rVV10 run on C12H8N2O4 (P-1), at 2 GPa (remark: doubtful) finished: hole conductivity effective mass (directional harmonic mean) = 4.593 m_0
DFT-r2SCAN run on YbLaSe2S (Cmc21), +2.25% uniaxial strain along [010] (remark: 4f levels left out) finished: hole conductivity effective mass (directional harmonic mean) = 0.520 m_0, strain energy E_s = 2.592 meV atom⁻¹, uniaxial stress (+ tensile, − compressive) = 1.473 GPa
r2SCAN+D3(BJ) run on indium monoselenide (InSe) (C2/m), -1.5% biaxial strain in the (100) plane, other dimensions held (remark: doubtful: it relaxed to a cell whose proportions differ from the given one's by over 8%) finished: hole conductivity effective mass (directional harmonic mean) = 0.298 m_0, strain energy E_s = 3.111 meV atom⁻¹, half-trace of the in-plane stress tensor (compression negative) = -1.276 GPa [observed: unstrained InSe (hexagonal): hole mass 0.5 m_e (in the basal plane)]
GLLB-SC run on Pb2TiO4 (I4/mmm), on the lattice of Ca2TiO4 finished: hole conductivity effective mass (directional harmonic mean) = 0.455 m_0
DFT-PBEsol run on CoAsO4 (C2/m) (remark: doubtful) finished: hole conductivity effective mass (directional harmonic mean) = 4.118 m_0
DFT-r2SCAN run on strontium copper selenide (SrCu2Se2) (C2/c) (remark: doubtful) finished: hole conductivity effective mass (directional harmonic mean) = 0.553 m_0
r2SCAN+D3(BJ) run on C5N4 (R3c), at 2 GPa (remark: doubtful) finished: hole conductivity effective mass (directional harmonic mean) = 2.457 m_0
r2SCAN+D4+SOC run on CdCu2SiS2Se2 (C2), +2.25% shear strain between [100] and [010] finished: hole conductivity effective mass (directional harmonic mean) = 0.432 m_0, strain energy E_s = 1.290 meV atom⁻¹, tangential stress = 0.900 GPa
DFT (LDA) run on half-Heusler NiTiGe finished: hole conductivity effective mass (directional harmonic mean) = 0.884 m_0, G_H = 96.27 GPa, isotropic Young's modulus in the Voigt–Reuss–Hill (VRH) scheme = 244.2 GPa, stiffness matrix element C11 = 288.0 GPa, stiffness matrix element C12 = 119.3 GPa
TASK run on B4 zinc oxide, +0.75% shear strain between [11-20] and [1-100] finished: hole conductivity effective mass (directional harmonic mean) = 0.744 m_0 [observed: unstrained ZnO (wurtzite, P63mc): hole mass 0.59 m_e]
TASK run on β-acetonitrile (C2H3N), at 2 GPa (remark: doubtful) finished: hole conductivity effective mass (directional harmonic mean) = 1.697 m_0
DFT-PBEsol run on CrPbZnMgO6 (R3) finished: hole conductivity effective mass (directional harmonic mean) = 1.254 m_0
rVV10 run on C4H12CuN2O4 (P21/c), at 1 GPa (remark: doubtful: two programs disagree under rVV10) finished: hole conductivity effective mass (directional harmonic mean) = 5.191 m_0
GLLB-SC run on GaAlN2 (Cm), +1.5% biaxial strain in the (100) plane finished: hole conductivity effective mass (directional harmonic mean) = 0.571 m_0
mTASK run on 2H-tungsten diselenide (P63/mmc), +2.25% shear strain between [1-100] and [11-20] finished: hole conductivity effective mass (directional harmonic mean) = 0.802 m_0, median optical excitation energy = 4.768 eV [observed: WSe2 (1H monolayer, P63/mmc): hole mass 0.42 m_e (monolayer, doped, scanning SET compressibility)]
HSEsol run on Cs2N3I (P4/mbm) (remark: doubtful) finished: hole conductivity effective mass (directional harmonic mean) = 1.248 m_0